| compound | symmetry | case | theory | remark | magnetic moment per atom [μB per atom] | observed |
|---|---|---|---|---|---|---|
| PbRu₂NbO₆ | P4/mmm | - | rVV10 | doubtful | 0.1 | - |
| Co2Ag | I4/mcm | - | PW91 | - | 1.1 | - |
| LiFeI₄ | - | two-dimensional structure | PW91 | - | 0.0 | - |
| Pb2SbVO6 | Amm2 | +2% uniaxial strain along [010] | DFT-LDA | - | 0.1 | - |
| CrH2 | Fm-3m | - | DFT (PBE) | not the ground state; doubtful | 0.3 | - |
| AgFeO₂ | Cmcm | +3% axial strain along [100] at fixed cross-section | DFT (PBE) | - | 0.0 | - |
| Gd₄Ni₃Al₁₆ | P4/mmm | - | PBE+U | - | 0.0 | - |
| C14 Laves phase NbFe2 | P63/mmc | -4.5% biaxial strain in the (0001) plane, other dimensions held | DFT-LDA | - | 0.1 | - |
| Cs₂AgCoF₆ | Fm3̄m | - | hybrid DFT (HSE06) | - | 0.4 | - |
| EuFe₂Co₂Ge₂ | Pnnm | - | PBE+U | - | 0.1 | - |
| La₂FeAlO₆ | P4/mmm | - | DFT-LDA | - | 0.2 | - |
| CoCrO4 | Pnma | +4.5% shear strain between [001] and [100] | DFT (PBEsol) | - | 0.1 | - |
| alpha′-CoFe | - | +2.4% uniaxial deformation along [001] | DFT (PBE) | - | 2.3 | unstrained CoFe (Pm-3m): saturation moment per atom = 2.42 μB (ordered alloy) |
| CdNi₂Br₆ | - | two-dimensional structure, uniaxial strain of -1% in the sheet plane, transverse to the shortest primitive vector | DFT-LDA | - | 0.4 | - |
| Sb₂RuAlO₆ | C2/m | - | PW91 | - | 0.1 | - |
| delafossite AgNiO₂ | R3̄m | -2.4% axial strain along [112̄0] at fixed cross-section | DFT (PBE) | - | 0.2 | - |
| γ′-Fe₃NiN | - | -0.75% uniaxial deformation along [110] | DFT-LDA | - | 1.2 | unstrained Fe3NiN (Pm-3m): saturation moment per atom = 1.43 μB (powder) |
| La₃TiAl₂O₉ | Cmmm | (001) in-plane biaxial strain of -0.8% | DFT (r2SCAN) | - | 0.1 | - |
| VSeTe | P-3m1 | P-3m1 order with 25% unlike pairs | DFT-LDA | - | 0.3 | - |
| PdCrO₂ | C2/m | - | WC | - | 0.0 | - |
| GdB₆ | Pm3̄m | - | DFT (PBE) | - | 1.0 | - |
| NaTiS2 | R-3m | on the lattice of NaCrS2 | DFT (PBEsol) | - | 0.1 | - |
| L10 FePt | P4/mmm | - | LDA (VWN) | - | 1.6 | net moment = 1.7 μB/atom |
| L12 MnPt₃ | Pm3̄m | at a pressure of 3 GPa | DFT (PBEsol) | - | 1.0 | MnPt3 (Cu3Au type, Pm-3m) at ambient pressure: saturation moment per atom = 1.01 μB (0 K, ordered state) |